In experiments on CdAl2S4 (I-4), the volume is 22.82 Å³/atom (diffraction). Within a learned potential, on a structure that the potential relaxed and DFT didn't, CdAl2S4 (Pnma) is found to have a volume after relaxation with a machine-learning interatomic potential instead of DFT of 22.00 Å³/atom, a MLFF formation energy E_form of the MLFF-optimised structure without DFT re-optimisation of -1.174 eV atom⁻¹ and a MLP-predicted formation energy with respect to competing phases for a structure relaxed by the MLP only, without DFT of 28 meV atom⁻¹. BiSc8Te7 (P-6m2) was studied in a learned potential, on a structure that the potential relaxed and DFT didn't, where its volume after relaxation with a machine-learning interatomic potential instead of DFT equals 25.24 Å³/atom, its MLFF formation energy E_form of the MLFF-optimised structure without DFT re-optimisation equals -1.254 eV atom⁻¹ and its MLP-predicted formation energy with respect to competing phases for a structure relaxed by the MLP only, without DFT equals -2 meV atom⁻¹. Hf6Ge11 (Amm2) was studied in a learned potential, on a structure that the potential relaxed and DFT didn't, where its volume after relaxation with a machine-learning interatomic potential instead of DFT equals 18.27 Å³/atom, its MLFF formation energy E_form of the MLFF-optimised structure without DFT re-optimisation equals -0.493 eV atom⁻¹ and its MLP-predicted formation energy with respect to competing phases for a structure relaxed by the MLP only, without DFT equals 68 meV atom⁻¹. LiScMn2B8 (Pmc21) was studied in a learned potential, on a structure that the potential relaxed and DFT didn't, where its volume after relaxation with a machine-learning interatomic potential instead of DFT equals 8.57 Å³/atom, its MLFF formation energy E_form of the MLFF-optimised structure without DFT re-optimisation equals -0.424 eV atom⁻¹ and its MLP-predicted formation energy with respect to competing phases for a structure relaxed by the MLP only, without DFT equals 72 meV atom⁻¹. Within a learned potential, on a structure that the potential relaxed and DFT didn't, Hf2Nb3Be2Al2 (Pnma) is found to have a volume after relaxation with a machine-learning interatomic potential instead of DFT of 16.44 Å³/atom, a MLFF formation energy E_form of the MLFF-optimised structure without DFT re-optimisation of -0.178 eV atom⁻¹ and a MLP-predicted formation energy with respect to competing phases for a structure relaxed by the MLP only, without DFT of 126 meV atom⁻¹. Pt6Zn2AlSi8 (P-6m2) was studied in a learned potential, on a structure that the potential relaxed and DFT didn't, where its volume after relaxation with a machine-learning interatomic potential instead of DFT equals 16.32 Å³/atom, its MLFF formation energy E_form of the MLFF-optimised structure without DFT re-optimisation equals -0.442 eV atom⁻¹ and its MLP-predicted formation energy with respect to competing phases for a structure relaxed by the MLP only, without DFT equals 97 meV atom⁻¹. Mg9Be (Pmmn) was studied in a learned potential, on a structure that the potential relaxed and DFT didn't, where its volume after relaxation with a machine-learning interatomic potential instead of DFT equals 21.00 Å³/atom, its MLFF formation energy E_form of the MLFF-optimised structure without DFT re-optimisation equals 0.123 eV atom⁻¹ and its MLP-predicted formation energy with respect to competing phases for a structure relaxed by the MLP only, without DFT equals 123 meV atom⁻¹. Within a learned potential, on a structure that the potential relaxed and DFT didn't, Ca3La2Co6 (R-3m) is found to have a volume after relaxation with a machine-learning interatomic potential instead of DFT of 23.59 Å³/atom, a MLFF formation energy E_form of the MLFF-optimised structure without DFT re-optimisation of 0.023 eV atom⁻¹ and a MLP-predicted formation energy with respect to competing phases for a structure relaxed by the MLP only, without DFT of 54 meV atom⁻¹.